{"formula": "In2GaAl3P2N4", "sg": "P1", "case": "+1.2% biaxial strain in the (001) plane", "xc": "DFT (PBE)", "remark": "doubtful", "hole eff. mass (directional harmonic avg.) [m₀]": 0.393}
{"formula": "luzonite AlGa3As4", "sg": "P-43m", "measured": "Ga0.75Al0.25As (alloy, F-43m): band gap = 1.81 eV (film, 300 K, direct, reflectivity)", "xc": "HSE06@PBE", "calculated energy band gap [eV]": 1.23}
{"formula": "Nb3AsP2", "sg": "#8", "case": "+2.25% (001) biaxial strain", "xc": "AM05", "density of states N(E) averaged over approximately E_F ± 0.4 eV [states/eV per atom]": 0.300}
{"formula": "Ta5NbRu6", "sg": "#12", "case": "under an applied pressure of 6 GPa", "xc": "WC", "density of states N(E) averaged over approximately E_F ± 0.4 eV [states/eV per atom]": 0.840}
{"formula": "GaAlO3", "sg": "#8", "case": "-1.6% (001) biaxial strain", "xc": "PET-MAD-S 1.6 (machine-learned potential)", "E(ε) − E(0) [meV per atom]": 6.127, "mean in-plane stress σ_∥ (positive = tensile) [GPa]": -6.233}
{"formula": "NaMg2As2", "sg": "R-3m", "xc": "rev-vdW-DF2", "min. optical phonon freq. at Γ (imag. as negative) [cm-1]": -53.24}
{"formula": "Ge3Si", "sg": "#160", "case": "under biaxial strain of -2.25% in the (0001) plane, other dimensions fixed", "xc": "PET-OMat-S (machine-learned potential)", "E(ε) − E(0) [meV per atom]": 12.71, "mean in-plane stress σ_∥ (positive = tensile) [GPa]": -4.175}
{"formula": "Hg2SeTe", "sg": "P3m1", "case": "on the lattice of Cd2SeTe", "xc": "r2SCANh", "remark": "doubtful: the k-mesh, or the interpolation on it, may be too coarse", "calculated E_g^dir [eV]": 0.238}
{"formula": "Re3WS4Se4", "case": "sheet", "xc": "DFT (PBE)", "remark": "doubtful", "workfunction [eV]": 3.89}
{"formula": "BiGaSe2Te", "sg": "R3m", "xc": "DFT (LDA)", "E_f [eV atom⁻¹]": -0.29}
{"formula": "K5CuSb2", "sg": "R-3m", "xc": "r2SCAN+D3(BJ)-ATM", "remark": "without LO-TO splitting", "highest-frequency Γ mode without LO–TO splitting [cm-1]": 248}
{"formula": "BrF3", "sg": "Cmc21", "case": "+3% uniaxial strain along [001]", "measured": "unstrained BrF3 (Cmc21): volume = 16.07 Å³/atom (diffraction)", "xc": "rev-vdW-DF2", "cell volume per atom [Å3/atom]": 15.7}
{"formula": "TiMo2SnSe8", "sg": "#12", "case": "[001] axis strained uniaxially by -2%", "xc": "DFT (PBE)", "density of states N(E) averaged over approximately E_F ± 0.4 eV [states/eV per atom]": 0.500}
{"formula": "MgZnO2", "sg": "#31", "case": "[010] axis strained uniaxially by -2%", "xc": "revPBE+D3", "cell volume per atom [Å3/atom]": 12.3}
{"formula": "rutile HfO2", "sg": "P42/mnm", "xc": "MACE-MPA-0 (machine-learned potential)", "min. optical phonon freq. at Γ (imag. as negative) [cm-1]": 96.40}
{"formula": "YSc3In2N6", "sg": "#25", "xc": "PET-MAD-S 1.6+D3(BJ) (machine-learned potential)", "modulus of rigidity (Hill average) [GPa]": 121.9, "modulus of elasticity (Hill average) [GPa]": 301.3}